Simulation summary

According to PET-MAD-S 1.6 (machine-learned potential), CsY2CuS4 (Cmcm) has an incompressibility of 57 GPa. According to PET-MAD-S 1.6 (machine-learned potential), ZrNbN₂ (P4/mmm, #123) has an incompressibility of 229 GPa. According to PBEsol+U, cadmium monoxide (CdO) (F4̄3m, #216) has an incompressibility of 105 GPa. Experiment gives CdO (monteponite, Fm-3m) a bulk modulus of 148 GPa (298 K, isothermal, K' fixed at 4). At the PBE level, WSiC₂ (P3m1, #156) shows an incompressibility of 224 GPa. At the PET-OMat-S (machine-learned potential) level, Co₂PtNiSi₄ (Pm, #6) shows an incompressibility of 179 GPa. At the SevenNet-l3i5 (machine-learned potential) level, Sr2HfTiN4 (C2/m) shows an incompressibility of 138 GPa. At the rigid-ion Morse (force field) level, ordered ZnSn₀.₅Ge₀.₅O₃ (R3, #146) shows an incompressibility of 210 GPa. At the PBEsol level, NaSbTe₂ (R3̄m, #166) shows an incompressibility of 31 GPa. At the revPBE+D3(BJ) level, dhcp aluminium (started as P63/mmc) shows an incompressibility of 94 GPa. When Al (Fm-3m) is measured, the bulk modulus is 75 GPa (adiabatic). At the MACE-MPA-0 (machine-learned potential) level, olivine-type lithium iron(II) arsenate shows an incompressibility of 83 GPa. According to PET-OMat-S (machine-learned potential), Ta₂NbC₃ (P3̄m1, #164) has an incompressibility of 305 GPa. According to PET-OMat-S (machine-learned potential), CoPtAl2 (P4/mmm) has an incompressibility of 174 GPa. According to MACE-MPA-0 (machine-learned potential), Ti₂CuAl (P4/mmm, #123) has an incompressibility of 117 GPa. According to PBEsol, HfPtSi (F4̄3m, #216) has an incompressibility of 177 GPa. According to PET-OMat-S (machine-learned potential), Co₅PtNi₄ (P3m1, #156) has an incompressibility of 194 GPa. At the SCAN level, B2 ScAg (Pm-3m) shows an incompressibility of 91 GPa. At the PET-OMat-S (machine-learned potential) level, Fe6PtGa (P4/mmm) shows an incompressibility of 136 GPa. According to r2SCAN+rVV10, germanium(II) sulfide (GeS) (Fm3̄m, #225) has an incompressibility of 71 GPa. Measurements on GeS (alpha-SnS type, Pnma) find a bulk modulus of 40.7 GPa. At the PET-MAD-S 1.6 (machine-learned potential) level, zirconium(III) nitride (ZrN) (Fm3̄m, #225) (on the lattice of TiN) shows an incompressibility of 636 GPa. In experiments on unstrained ZrN (cubic rocksalt, Fm-3m), the bulk modulus is 249 GPa. According to Stillinger-Weber (force field), ordered Cd₀.₅Hg₀.₅Se₀.₅Te₀.₅ (P3m1, #156) has an incompressibility of 47 GPa. According to MACE-MPA-0 (machine-learned potential), magnesium metagermanate (MgGeO₃) (R32, #155) has an incompressibility of 165 GPa. Experiment gives MgGeO3 (ilmenite, R-3) a bulk modulus of 187 GPa. According to rigid-ion Morse (force field), titanium orthosilicate (TiSiO₄) (Cmmm, #65) has an incompressibility of 268 GPa. At the PBE level, ordered Sc₀.₂₅In₀.₃₇₅Al₀.₃₇₅N (Cmm2, #35) shows an incompressibility of 149 GPa. According to LDA, iridium (Ir) has an incompressibility of 401 GPa. When it is measured, the bulk modulus is 358 GPa (fcc).